First-principles data

We ran r2SCAN+SOC on TaW3Mo4 (Pmmm, #47) and found that its density of states within about 0.4 eV of the Fermi level is 0.430 states/eV per atom.
When BaSrCaAg3O6 (Cm) is calculated with PBEsol, the energy of formation is -1.5 eV/atom.
We ran LDA on a neutral missing In atom (site 2 of 7) in ordered In0.875Ga0.125Se0.875S0.125 (Pm, #6) (32-atom cell, from the pure elements) and found that its defect formation energy is 2.5 eV.
We ran HSE06 on a neutral Nb-on-Sc antisite in Sc2NbZn (P4/mmm) (32-atom cell) and found that its density of states within about 0.4 eV of the Fermi level is 0.642 states/eV per atom.
When the (11-20) surface of CoCuIn3 (P3m1, #156) (6.6 Å film) is calculated with r2SCAN, the work function is 4.4 eV.
We ran HISS on strontium diiodide (SrI2) (R-3m, #166) and found that its theoretical band gap is 5.2 eV.
As measured, undoped PbTe (rock salt, Fm-3m) has a band gap of 0.19 eV (4 K, earlier experiment). When W substituting for Pb in rock-salt PbTe (Fm-3m) (1 in 16) is calculated with mTASK, the theoretical widest gap near the Fermi level is 0.409 eV and the theoretical gap between filled and empty levels is 0.000 eV.
We ran HSE06 on the (010) surface of Cs2K2OsO4 (C2/m) (12.8 Å film) and found that its ionization energy is 3.1 eV.
When a neutral F vacancy in LiSrCuF6 (P312) (27-atom cell, from the pure elements) is calculated with SevenNet-l3i5+D3(BJ) (machine-learned potential), the defect formation energy is 1.8 eV.
We ran PBE0 on a neutral missing O atom (site 2 of 8) in Mg3In2SnO8 (Cm, #8) (28-atom cell) (remark: doubtful) and found that its theoretical widest gap near the Fermi level is 1.805 eV.
We ran PET-OMat-S (machine-learned potential) on a neutral missing Cd atom (next to 2 S and 2 Se) in ordered CdS0.75Se0.25 (P-4m2, #115) (32-atom cell, from the pure elements) and found that its defect formation energy is 3.5 eV.
We ran PBEsol on the (110) surface of Y3ZnGa2 (P4/mmm) (7.4 Å film) (remark: doubtful: the cell's symmetry or starting geometry may have kept it from a lower structure) and found that its density of states within about 0.2 eV of the Fermi level is 0.970 states/eV per atom.